{"formula": "layered hexagonal scandium(III) nitride", "xc": "GGA-PBEsol", "volume [Å³/atom]": 13.1, "experiment": "ScN (Fm-3m): volume = 10.94 Å³/atom (diffraction)"}
{"formula": "VFe10Pd12C6", "sg": "F-43m", "xc": "GGA-PBE", "ΔHf [eV per atom]": 0.23}
{"formula": "BiVS4 (bismuth vanadium sulfide)", "sg": "P2/m, No. 10", "case": "+2% equibiaxial strain in (100)", "xc": "PBE+D3(BJ)", "volume [Å³/atom]": 20.7}
{"formula": "Ta3V4ReO20 (tantalum vanadium rhenium oxide)", "sg": "Pm, No. 6", "xc": "PBE+U", "magnetization M [μB/atom]": 0.07}
{"formula": "HfSiC2", "sg": "R3m", "xc": "PET-OMat-S (machine-learned potential)", "GH [GPa]": 54.23, "VRH Young's modulus [GPa]": 146.1, "elastic constant C11 [GPa]": 272.0, "elastic constant C12 [GPa]": 87.25, "elastic constant C13 [GPa]": 94.77, "elastic constant C33 [GPa]": 343.0}
{"formula": "aluminum orthoarsenate", "sg": "I-4, No. 82", "xc": "GGA-PBE", "ε∞ (isotropic average)": 2.424, "long-wavelength index of refraction (isotropic average)": 1.557, "Δn (ne − no)": 0.013, "experiment": "AlAsO4 (trigonal, P3121): refractive index = 1.596 (at 589.6 nm)"}
{"formula": "yttrium orthotantalate", "sg": "P21, No. 4", "xc": "mBJ", "average electron effective mass [m_e]": 1.73}
{"formula": "KCdSb (potassium cadmium antimonide)", "sg": "P4/nmm, No. 129", "case": "+1% equibiaxial strain in (001)", "xc": "WC", "volume [Å³/atom]": 31.6}
{"formula": "CaSm", "sg": "R-3m", "xc": "MACE-MPA-0 (machine-learned potential)", "remark": "without LO-TO splitting", "top zone-centre optical mode [1/cm]": 123}
{"formula": "ordered Nb0.5Ta0.5", "sg": "Pm-3m, No. 221", "xc": "GGA-PBE", "remark": "without LO-TO splitting", "top zone-centre optical mode [1/cm]": 192}
{"formula": "ordered In0.75Ga0.25S", "sg": "P3m1, No. 156", "xc": "LDA", "remark": "doubtful: it includes the strain energy of another functional's geometry", "ΔHf [eV per atom]": -0.64}
{"formula": "Mg3FeB8 (magnesium iron boride)", "sg": "Cmmm, No. 65", "case": "+0.5% equibiaxial strain in (001)", "xc": "GGA-PBE", "a-axis lattice constant [Å]": 6.781, "b-axis lattice constant [Å]": 10.55, "c [Å]": 3.025, "density ρ [g/cc]": 3.302, "mean nearest-neighbour distance [Å]": 1.960, "smallest first-neighbour distance of boron [Å]": 1.712}
{"formula": "B5AlN6", "sg": "R3, No. 146", "case": "uniaxially strained by +1% along [0001]", "xc": "GFN1-xTB (tight binding)", "calculated Eg [eV]": 5.19}
{"formula": "hcp Co", "sg": "P63/mmc", "xc": "GGA-PBEsol", "density of states N(E) averaged over approximately EF ± 0.2 eV [states/eV per atom]": 0.829, "spin polarization near EF [%]": -63.33, "highest spin magnetic moment among all atomic sites [μ_B]": 1.655, "experiment": "ordered moment = 1.71 μB (powder, for Co)"}
{"formula": "ordered PbS0.25Se0.75", "sg": "I4/mmm, No. 139", "case": "uniaxially strained by +0.75% along [001]", "xc": "GFN1-xTB (tight binding)", "volume [Å³/atom]": 25.5}
{"formula": "ordered NaMg0.5Cd0.5", "sg": "P63/mmc, No. 194", "xc": "LDA", "remark": "without LO-TO splitting", "top zone-centre optical mode [1/cm]": 205}